- hexagonal Cu1 Lu1 Sn1 (P6$_{3}$/mmc): PET-OMAD-S (machine-learned potential) volume 20 Å³ per atom
- Cd2SnSSe2 (P3m1): MACE-MPA-0 (machine-learned potential) volume 31 Å³ per atom
- cubic Fe5 Zr1 (F$\bar{4}$3m), at p = 5 GPa: r2SCAN+rVV10 volume 13 Å³ per atom
- orthorhombic B1 Co1 (Cmcm): TM volume 8 Å³ per atom [expt.: B1 Co1 (Pnma): volume 7.86 Å³/atom (diffraction)]
- tetragonal Ga1 Na1 O4 Zn2 (I$\bar{4}$2m), (110) biaxial strain, ε = -1%: DFT-r2SCAN volume 12 Å³ per atom
- orthorhombic S1 Se1 Si1 (Ima2), at p = 6 GPa: HSE06+D3 volume 21 Å³ per atom
- monoclinic Ge1 O7 Sc2 Sn1 (Cm): DFT-PBEsol volume 13 Å³ per atom
- cubic Mg1 O2 (Pa$\bar{3}$), (001) biaxial strain, ε = -3%: r2SCAN+rVV10 volume 9 Å³ per atom
- YLuO3 (Pnma), +3% biaxial strain in the (001) plane: PET-OMAD-S+D3(BJ) (machine-learned potential) volume 13 Å³ per atom
- Zn4SSe3 (P-4m2): Stillinger-Weber (force field) volume 22 Å³ per atom
- Fe6ZnSi (P4/mmm): HISS volume 13 Å³ per atom
- orthorhombic Ag1 Al1 Te2 (Pmn2$_{1}$): DFT-r2SCAN volume 31 Å³ per atom [expt.: Ag1 Al1 Te2 (I-42d): volume 29.31 Å³/atom (diffraction)]
- tetragonal Cu2 Mg1 Si1 Te4 (I$\bar{4}$2m): DFT (LDA) volume 27 Å³ per atom
- tetragonal Al5 N6 Sc1 (P$\bar{4}$m2), (110) biaxial strain, ε = -1.6%: DFT-PBEsol volume 11 Å³ per atom
- tetragonal P2 Sc1 Ti2 Zr1 (I4mm): PET-MAD-S 1.6 (machine-learned potential) volume 16 Å³ per atom
- rhombohedral Cd2 O5 Sc2 (R3m): MACE-MPA-0 (machine-learned potential) volume 14 Å³ per atom
- trigonal Al2 As3 In2 P1 (P3m1), (10$\bar{1}$0) biaxial strain, ε = -2.4%: DFT-r2SCAN volume 24 Å³ per atom
- monoclinic InVO$_{4}$ (C2/m): SOGGA11 volume 15 Å³ per atom [expt.: InVO4 (Cmcm): volume 13.53 Å³/atom (diffraction)]
- trigonal Ba1 Ca2 P2 (P$\bar{3}$m1): DFT (LDA) volume 29 Å³ per atom
- cubic Bi1 Ga4 Sb3 (P$\bar{4}$3m): DFT-r2SCAN volume 30 Å³ per atom
- trigonal As1 Bi1 O6 Sr1 (P312), (0001) biaxial strain, ε = -1.2%: DFT-HSE06 volume 14 Å³ per atom
- rhombohedral Ga1 In1 S2 (R$\bar{3}$m): MACE-MPA-0 (machine-learned potential) volume 22 Å³ per atom
- monoclinic Hg4 S2 Se1 Te1 (C2/m): PET-OMat-S (machine-learned potential) volume 24 Å³ per atom
- tetragonal Ni2 Si2 Zr1 (I4/mmm): r2SCAN+rVV10 volume 13 Å³ per atom [expt.: volume 13.61 Å³/atom (diffraction)]